DFT results

When CoCuF<sub>7</sub>Sc [P-1] is calculated with r2SCAN+U, the atomic volume is 12 Å³/atom.
We ran r2SCAN+rVV10 on Mo5P3 [P21/m] and found that its atomic volume is 14 Å³/atom.
When Ba<sub>3</sub>O<sub>9</sub>Re<sub>2</sub> [R-3m] is calculated with HSE06, the mass density is 7.82 g/cm^3.
As measured, AlBO3 (R-3c) has a volume of 7.91 Å³/atom (diffraction). When AlBO<sub>3</sub> [C2/m] is calculated with r2SCAN, the atomic volume is 8 Å³/atom.
When AsCd<sub>3</sub>Cr<sub>8</sub>InS<sub>12</sub>Se<sub>3</sub> [Pm] is calculated with r2SCAN, the E<sub>form</sub> is -0.9 eV/atom.
We ran HSE06 on PdRb<sub>2</sub>Se<sub>2</sub> [Immm] and found that its theoretical direct band gap is 2.48 eV.
When InO<sub>6</sub>PrSnSr [Pc] is calculated with r2SCAN (remark: 4f moments left out), the total magnetic moment per atom is 0.0 μ_B/atom.
We ran HSE06 on chalcopyrite-type CuN<sub>2</sub>P and found that its theoretical direct band gap is 3.66 eV.
We ran r2SCAN+U+rVV10 on F<sub>8</sub>NbNi [P2<sub>1</sub>] and found that its E<sub>form</sub> is -2.7 eV/atom.
We ran r2SCAN on Al<sub>3</sub>HfSi [Pmmm] and found that its total magnetic moment per atom is 0.0 μ_B/atom.
When Al2Ge [P4/nmm] is calculated with r2SCAN, the total magnetic moment per atom is 0.0 μ_B/atom.
We ran r2SCAN on Mn<sub>2</sub>O<sub>6</sub>Ti [Pc] and found that its B<sub>0</sub> is 238 GPa.
We ran r2SCAN on GeO<sub>3</sub>Zn<sub>2</sub> [Pma2] and found that its total magnetic moment per atom is 0.0 μ_B/atom.
When Ga<sub>2</sub>GeNi<sub>3</sub> [Pnma] is calculated with r2SCAN, the atomic volume is 13 Å³/atom.
When Fe2GeO5 [P-1] is calculated with r2SCAN+U, the B<sub>0</sub> is 143 GPa.
When ordered BaZr<sub>0.25</sub>Ti<sub>0.75</sub>B<sub>2</sub>O<sub>6</sub> [R-3c] is calculated with r2SCAN+rVV10, the total magnetic moment per atom is 0.0 μ_B/atom.
When orthorhombic O<sub>3</sub>SrTc is calculated with HSE06, the theoretical direct band gap is 2.71 eV.
When C<sub>5</sub>Fe<sub>12</sub>Mo<sub>12</sub> [F-43m] is calculated with PBEsol, the mass density is 9.50 g/cm^3, the energy relative to the most stable decomposition products is 51 meV atom⁻¹ and the N(E<sub>F</sub>) is 0.79 per eV per atom.
When GeSc<sub>3</sub> [P6<sub>3</sub>/mmc] is calculated with r2SCAN, the E<sub>form</sub> is -0.5 eV/atom.
When BiLiMg<sub>2</sub>Te [I2<sub>1</sub>2<sub>1</sub>2<sub>1</sub>] is calculated with r2SCAN+rVV10, the atomic volume is 29 Å³/atom.
We ran r2SCAN on the (110) facet of Al<sub>2</sub>GaMnTi<sub>4</sub> [P4/mmm] and found that its specific surface energy is 1.7 J/m^2.
When Cu2Sn3SiN4 [P21] is calculated with r2SCAN+rVV10, the mass density is 5.20 g/cm^3, the energy relative to the most stable decomposition products is 124 meV atom⁻¹, the cohesive energy (E<sub>coh</sub>) is 4.47 eV/atom and the N(E<sub>F</sub>) is 0.18 per eV per atom.
When GeW<sub>6</sub> [P4/nmm] is calculated with r2SCAN, the total magnetic moment per atom is 0.0 μ_B/atom.
When ErY3Cu4Ge4 [Pm] is calculated with r2SCAN+rVV10, the B<sub>0</sub> is 90 GPa.
We ran r2SCAN on AgAl<sub>3</sub>O<sub>5</sub> [P-1] and found that its mass density is 4.97 g/cm^3, its energy relative to the most stable decomposition products is 37 meV atom⁻¹ and its cohesive energy (E<sub>coh</sub>) is 5.87 eV/atom.
When YMg3AsP2 [P-3m1] is calculated with r2SCAN+rVV10, the total magnetic moment per atom is 0.0 μ_B/atom.
We ran G0W0 from HSE06 on FeO<sub>3</sub>V [R-3] (start: HSE06) and found that its G0W0 quasiparticle band gap with an HSE06 starting point is 1.64 eV, its minimum direct quasiparticle gap within a single spin channel (G_0W_0, HSE06 starting point) is 1.82 eV, its CBM spin splitting ΔE<sub>CBM</sub> (G₀W₀/HSE06) is 1.94 eV and its VBM spin splitting (G0W0, HSE06 starting point) is 2.02 eV.
We ran r2SCAN on InO<sub>4</sub>V [C2/m] and found that its E<sub>form</sub> is -2.2 eV/atom.
When BaHgRbSb [F-43m] is calculated with r2SCAN, the theoretical E<sub>gap</sub> is 1.1 eV.
When the (310) facet of Ga<sub>2</sub>InMnTi<sub>4</sub> [P4/mmm] is calculated with r2SCAN, the specific surface energy is 1.7 J/m^2.
When Fe<sub>3</sub>O<sub>8</sub>Ti<sub>2</sub> [Cmc2<sub>1</sub>] is calculated with r2SCAN+U, the mass density is 4.53 g/cm^3 and the energy relative to the most stable decomposition products is 93 meV atom⁻¹.
When ZnFeAl2Te6 [P2] is calculated with r2SCAN+rVV10, the total magnetic moment per atom is 0.0 μ_B/atom.